{"compound": "Li₂NbF₆(101̄0) surface", "space_group": "P3̄1m", "system": "terminated by LiF₂ over NbF₂, from the bulk band edges", "method": "r2SCAN", "electron affinity [eV]": 3.16}
{"compound": "disilver dimolybdate(001) surface", "space_group": "P1̄", "system": "terminated by Ag over O, from the bulk band edges", "method": "HSE06", "ionization energy [eV]": 6.76}
{"compound": "Ca₃Ga₂P₄", "space_group": "C2/c", "system": "Ga on the Ca site, site 4e at 0 0.1 0.25", "method": "r2SCAN with HSE06 band edges", "remark": "further charges may be stable", "transition level above valence band (+1/0) [eV]": 0.52, "transition level below conduction band (+1/0) [eV]": 1.17, "transition level above valence band (0/-1) [eV]": 0.63, "transition level below conduction band (0/-1) [eV]": 1.06}
{"compound": "Ti₂OF₅(112) surface", "space_group": "I4/mmm", "system": "terminated by half a layer of Ti₂F₂ over OF₃", "method": "r2SCAN", "outer atoms move out from slab middle (F) [Å]": 0.76, "outer atoms move out from slab middle (Ti) [Å]": -1.05}
{"compound": "Al₂(CN₂)₃", "space_group": "R3̄c", "system": "Al-site Er, in equilibrium with the phases into which the crystal would decompose", "method": "r2SCAN with HSE06 band edges", "formation energy with Fermi level at valence band top (charge 0) [eV]": 0.56}
{"compound": "iridium(IV) oxide", "space_group": "Pa3̄", "system": "neutral O vacancy, O-rich", "method": "r2SCAN", "unrelaxed formation energy [eV]": 4.26, "change of net moment [μB]": -2}
{"compound": "Mg₂CdTe₃", "space_group": "Cc", "system": "Mg-site Al, site 4a at 0 0.08 0", "method": "DD-RSH-CAM", "transition level above valence band (+1/-1) [eV]": 2.91, "transition level below conduction band (+1/-1) [eV]": 0.39}
{"compound": "EuNbO3", "space_group": "Imma", "system": "(110) surface, ending in Nb over O", "method": "r2SCAN", "work function [eV]": 3.11}
{"compound": "Ba₂MgB₆O₁₂", "space_group": "R3̄", "system": "Mg-site Cr", "method": "r2SCAN with HSE06 band edges", "remark": "further charges may be stable", "unpaired electrons (charge +2)": 2, "unpaired electrons (charge +1)": 3, "unpaired electrons (charge 0)": 4, "unpaired electrons (charge -2)": 4, "unpaired electrons (charge -3)": 3}
{"compound": "tungstenite (tungsten(IV) sulfide)", "space_group": "P6₃/mmc", "system": "H in an interstitial position complexed with W-site Ta", "method": "r2SCAN", "binding energy (positive if they attract) (Ta_W(-1) + H_i(+1) → Ta_W–H_i(0)) [eV]": 0.79}
{"compound": "barium hexaselenodiphosphate(IV)", "space_group": "P2₁/c", "system": "Se-site Br, site 4e at 0.33 0.52 0.26, in the growth that favours it most", "method": "r2SCAN+rVV10 with HSE06 band edges", "formation energy with Fermi level in mid gap [eV]": 1.29}
{"compound": "Ga₂Se₅", "space_group": "C2/m", "method": "r2SCAN+rVV10", "volume [Å³ per atom]": 24.9}
{"compound": "orthorhombic germanium(II) sulfide(100) surface", "system": "terminated by Ge over S, from the bulk band edges", "method": "r2SCAN+rVV10", "electron affinity [eV]": 3.68, "lab value": "GeS (Pnma): electron affinity = 4.11 eV (photoemission ionisation energy minus band gap)"}
{"compound": "Hf3ZrS8", "space_group": "R-3m", "system": "S vacancy, site 18h at 0.17 0.83 0.09, in the growth that favours it most", "method": "r2SCAN+rVV10 with HSE06 band edges", "remark": "further charges may be stable", "formation energy with Fermi level in mid gap [eV]": 1.18}
{"compound": "Cd₃Te₂Se", "space_group": "Cc", "system": "Se vacancy, in the growth that favours it most", "method": "r2SCAN+rVV10 with HSE06 band edges", "formation energy with Fermi level in mid gap [eV]": 1.59}
{"compound": "Ba2Pd3AgIn4", "space_group": "P-4m2", "system": "(100) surface, ending in BaPdAgIn2 over BaPd2In2 and, on the other side, ending in BaPd2In2 over BaPdAgIn2", "method": "r2SCAN", "mean surface energy [J/m²]": 0.74, "mean tensile surface stress averaged over directions [N/m]": 0.5}